Simulation summary

Within DFT-PBEsol, TiNbGeC (P-6m2) is found to have a near-Fermi-level density of states (DOS, window half-width ≈ 0.2 eV) of 0.561 states/eV per atom, a VRH shear modulus G of 89.09 GPa, a Young's modulus E in the Hill approximation of 230.8 GPa, an elastic constant C11 of 268.5 GPa, an elastic constant C12 of 143.7 GPa and an elastic constant C13 of 142.8 GPa.
ordered Sn0.5Si0.5PbO4 (Immm) was studied in DFT-PBEsol (remark: without LO-TO splitting), where its maximum zone-center phonon frequency (no LO-TO splitting) equals 731 cm⁻¹.
Be2PN3 (Cmc2_1) (uniaxial [001] strain of +1.5%) was studied in DFT-HSE06, where its calculated direct band gap equals 6.482 eV.
Within DFT-r2SCAN, barium silicide (P6/mmm) (uniaxial [11-20] strain of -0.5%) is found to have an a-axis length of 4.125 angstrom, a unit cell dimension c of 5.117 angstrom, a density of 4.280 g/cm³, a mean nearest-neighbor separation of 2.746 angstrom, a minimum first-shell distance around Si of 2.376 angstrom and a largest Si–ligand distance in the first coordination shell of 2.377 angstrom. As measured, unstrained BaSi2 (P6/mmm) has a = 4.39, c = 4.83 Å (diffraction). As measured, unstrained BaSi2 (orthorhombic BaSi2 type, Pnma) has a density of 3.54 g/cm³.
La2Ge2S (R-3m) was studied in DFT-PBEsol, where its frequency of the lowest Γ-point optical mode (negative values denote imaginary frequencies) equals 96.17 cm⁻¹.
KSnAs (P3m1) was studied in DFT (LDA) (remark: without LO-TO splitting), where its maximum zone-center phonon frequency (no LO-TO splitting) equals 217 cm⁻¹.
CoPdAg2In (P3m1) was studied in DFT-r2SCAN, where its ΔE_f equals 0.07 eV per atom.
Within SevenNet-0 (machine-learned potential), Mn3FeAl4 (P4/mmm) (+1.5% biaxial strain in the (110) plane) is found to have a frequency of the lowest Γ-point optical mode (negative values denote imaginary frequencies) of 98.17 cm⁻¹.
Within BEEF-vdW, ReRh2 (Cmcm) is found to have a near-Fermi-level density of states (DOS, window half-width ≈ 0.2 eV) of 0.692 states/eV per atom.
ordered Mg0.8Hg0.2O (I4/m) was studied in LAK, where its calculated direct band gap equals 2.616 eV.
Within DFT-PBEsol, In3NP2 (P6_3mc) is found to have a mean atomic volume of 21.9 Å^3/atom.
Within DFT (LDA), Mg3SnO (Pm-3m) is found to have a mean atomic volume of 15.8 Å^3/atom.